ReSSe (R3m, No. 160); rev-vdW-DF2 (remark: without LO-TO splitting); top zone-centre optical mode 359 cm-1
bct Sn (I4/mmm), -1.2% uniaxial strain along [100]; SCAN; mean atomic volume 26.7 A^3/atom [observed: unstrained Sn (I4/mmm): volume 29.51 Å³/atom (diffraction)]
PtNiAl₂ (Pmn2₁, No. 31), -3% uniaxial deformation along [010]; PBE; average DOS within approximately ±0.2 eV of the Fermi level 0.342 states/eV per atom; strain energy per atom 4.952 meV per atom; longitudinal stress in uniaxial tension (+) or compression (−) -3.563 GPa
PbCdS₂ (P3m1, No. 156), at 0.5 GPa; PBE; volumetric strain -1.269 %
W4GaS8 (F-43m); PBE; mean atomic volume 18.2 A^3/atom
CdP₂ (cadmium diphosphide) (Pna2₁, No. 33); PBE; electron band mass 0.53 m_0
HfZrNb₂N₄ (Pmm2, No. 25), +2% biaxial strain parallel to (001); r²SCAN+rVV10; average DOS within approximately ±0.2 eV of the Fermi level 0.420 states/eV per atom
Al₄As₃Sb (R3m, No. 160); PBEsol0; calculated smallest valence-to-conduction band gap at the same k-point 1.883 eV
Ga₂SeS, atomically thin sheet; LDA (remark: without LO-TO splitting); top zone-centre optical mode 350 cm-1
NiCuZn₂ (Pmmm, No. 47), -2.4% biaxial strain parallel to (010); vdW-DF-cx; calculated band gap 0.00 eV
Ba₂HfZrO₆ (P4/mmm, No. 123), +1.5% uniaxial deformation along [100]; HSE06@PBE; calculated band gap 5.01 eV
CaCu₃Ti₄O₁₂ (calcium copper titanium oxide) (Im-3, No. 204), +1.5% biaxial (111) strain at constant perpendicular cell length; PBEsol; average DOS within approximately ±0.4 eV of the Fermi level 0.168 states/eV per atom; spin polarisation near the Fermi level 1.20 %; largest single-site spin moment (m_max) 0.538 Bohr magnetons; strain energy per atom 6.405 meV per atom; direction-averaged in-plane stress σip (positive for tension) 7.150 GPa [observed: unstrained CaCu3Ti4O12 (Im-3): ordered moment 0.796 μB (for Cu, 2 K, four-circle neutron diffraction)]
MgZn₂O₃ (P3m1, No. 156), +0.75% biaxial strain parallel to (0001); LDA; mean atomic volume 11.5 A^3/atom
PdIrCo4Pt2 (P2/m); PBEsol; average DOS within approximately ±0.2 eV of the Fermi level 1.129 states/eV per atom; spin polarisation near the Fermi level -51.30 %; largest single-site spin moment (m_max) 1.893 Bohr magnetons
CdSnS₂ (R3m, No. 160), +1.5% uniaxial deformation along [1-100]; PBE+D3(BJ) (remark: without LO-TO splitting); top zone-centre optical mode 300 cm-1
marcasite-type RuAs2 (Pnnm); LDA; Debye temperature ΘD from the average sound velocity 486.1 K
CsP₄F₁₃ (I-4, No. 82), using the CsAs₄F₁₃ cell parameters; HSE06@PBE; calculated band gap 6.18 eV
CdHg₃Zn₂O₆ (P3m1, No. 156), at 9 GPa; PET-MAD-S 1.6 (machine-learned potential); mean atomic volume 13.9 A^3/atom
CsCu₂Cl₃ (Cmcm, No. 63); WC (remark: doubtful: it relaxed to a cell whose proportions differ from the given one's by over 8%); mean atomic volume 24.7 A^3/atom [observed: volume 26.32 Å³/atom (diffraction)]
TiO₂ (titanium(IV) oxide) (Fd-3m, No. 227), +3% biaxial (001) strain at constant perpendicular cell length; PBE (remark: without LO-TO splitting); top zone-centre optical mode 885 cm-1 [observed: unstrained TiO2 (P42/mnm): highest zone-centre phonon 828 cm⁻¹ (300 K, polarised Raman)]
ZrTi₅N₄O₆ (Cm, No. 8), +1% biaxial strain parallel to (001); MACE-MPA-0+D3(BJ) (machine-learned potential); strain energy per atom 2.464 meV per atom; direction-averaged in-plane stress σip (positive for tension) 3.237 GPa
BaTiO₃ (barium metatitanate) (Amm2, No. 38), +1.5% uniaxial deformation along [100]; PBE; softest optical mode frequency at q = 0 (negative if unstable) -179.1 cm-1; mean high-frequency relative permittivity 5.769; n∞ (orientational average) 2.402 [observed: unstrained BaTiO3 (P4mm): electronic permittivity 5.76 (square of refractive index); unstrained BaTiO3 (orthorhombic, Amm2): refractive index 2.395 (at 589 nm, least principal value)]
Ge3Sn2SiN8 (Pm); PBEsol; lattice parameter a 8.171 Å; lattice constant b 3.154 Å; lattice constant c 8.252 Å; crystal density 5.296 g/cm^3; mean distance to the closest neighbouring atom 1.835 Å; lattice parameter β (conventional cell) 118.6 degrees
PtNiAlAs (Pmn2₁, No. 31); PET-MAD-S 1.6 (machine-learned potential); mean atomic volume 14.8 A^3/atom